r2SCAN predicts that As$_{2}$CeLi$_{3}$ in P$\bar{3}$m1 has a heat of formation of -1.2 eV per atom.
r2SCAN predicts that Np$_{2}$Ti in P6/mmm has a heat of formation of 0.0 eV per atom.
PBE predicts that RbCrBr3 in Pm-3m has a heat of formation of -1.1 eV per atom.
r2SCAN predicts that NaPbVO4 in P-1 (no spin) has a heat of formation of -2.1 eV per atom.
PBE gives NaNdTe$_{2}$ in R$\bar{3}$m a heat of formation of -1.3 eV per atom.
r2SCAN gives Te$_{2}$V$_{3}$ in I4/mmm a heat of formation of -0.3 eV per atom.
r2SCAN predicts that Ta4C2N in P63/mmc has a heat of formation of -0.8 eV per atom.
r2SCAN gives RhSc$_{2}$Si$_{2}$ in Immm a heat of formation of -1.0 eV per atom.
r2SCAN gives Pd$_{2}$PtRhZn$_{4}$ in I4/mmm a heat of formation of -0.6 eV per atom.
r²SCAN+U+rVV10 gives Ni$_{7}$O$_{8}$ in P4/mmm a heat of formation of -1.1 eV per atom.
r2SCAN predicts that Ca$_{2}$O$_{4}$Si in Fd$\bar{3}$m has a heat of formation of -3.1 eV per atom. Experimentally, Ca2O4Si (β, P21/c) has a formation enthalpy of -2252 kJ/mol (298 K).
r2SCAN predicts that EuO$_{3}$Rb$_{3}$ in C2/m has a heat of formation of -1.8 eV per atom.
r²SCAN+U predicts that Co$_{3}$NiO$_{8}$Zn in R$\bar{3}$m has a heat of formation of -1.0 eV per atom.
r2SCAN predicts that FeGeNi$_{2}$ in Fm$\bar{3}$m has a heat of formation of -0.1 eV per atom. Measurements on FeGeNi2 (alloy, Pm-3m) find a formation enthalpy of -103.2 kJ/mol (high-temperature direct reaction calorimetry).
r2SCAN gives Cs2IBr in R-3m a heat of formation of -1.9 eV per atom.
r2SCAN predicts that HgO$_{2}$Sr in R$\bar{3}$ has a heat of formation of -1.8 eV per atom.